Computed values

Q: What does PET-OMat-S (machine-learned potential) give for Cr2MoN4Zr (P3m1, #156) (remark: not the ground state; without LO-TO splitting)?
A: The ω_max(Γ) is 638 cm-1.

Q: What does MACE-MPA-0 (machine-learned potential) give for Cd2O4SnZn (P3m1, #156)?
A: The cell volume per atom is 16 Å3/atom.

Q: What does WC give for a nanosheet of ClCuTe2 (biaxial in-plane strain ε = +1.2%)?
A: The VBM depth below vacuum is 5.1 eV.

Task: estimate the GFN1-xTB (tight binding) result for modified-fluorite ruthenium(IV) oxide.
Answer: cell volume per atom 10 Å3/atom
As measured, RuO2 (P42/mnm) has a volume of 10.46 Å³/atom (diffraction).

Task: estimate the WC result for a sheet of Ge2SSe (-2% biaxial strain in its plane).
Answer: mh* (harmonic average over directions) 0.111 m_e, strain energy 7.940 meV per atom and mean in-plane stress (σxx + σyy)/2 (negative in compression) -1.657 N/m

Q: What does PBE+D3(BJ) give for MoS3SeW (P3m1, #156) (+2% (0001) biaxial strain, out-of-plane dimension fixed)?
A: The mean distance to the closest neighbouring atom is 2.440 angstrom, the minimum first-shell coordination distance d_min of S is 2.413 angstrom and the longest S bond length in the first coordination shell is 2.429 angstrom.

Q: What does PET-MAD-S 1.6 (machine-learned potential) give for a nanosheet of gallium(II) sulfide (uniaxial strain of +0.5% in the sheet plane, transverse to the shortest primitive vector) (remark: without LO-TO splitting)?
A: The ω_max(Γ) is 367 cm-1.

Q: What does MACE-MPA-0 (machine-learned potential) give for CCa4I2S (C2/m, #12)?
A: The cell volume per atom is 27 Å3/atom.

Task: estimate the revPBE result for Sc2PBr3 (P4/mmm).
Answer: cell volume per atom 26 Å3/atom

Task: estimate the PET-OMat-S (machine-learned potential) result for Cr5Fe7Y (Imm2, #44) (biaxial ε∥ = -1%, (001) plane).
Answer: strain energy 2.116 meV per atom and average of the two in-plane principal stresses (tension taken as positive) -2.751 GPa

Q: What does DFT-r2SCAN give for AgBrSSr (P4/nmm, #129)?
A: The cell volume per atom is 26 Å3/atom.

Q: What does DFT-PBEsol give for ordered HgS0.8Se0.2 (Cm, #8)?
A: The calculated density is 7.680 g/cm^3, the mean distance to the closest neighbouring atom is 2.558 angstrom, the a is 13.93 angstrom, the b-axis lattice constant is 4.198 angstrom, the lattice constant c is 10.29 angstrom and the ∠(a, c) of the conventional cell is 119.5 degrees.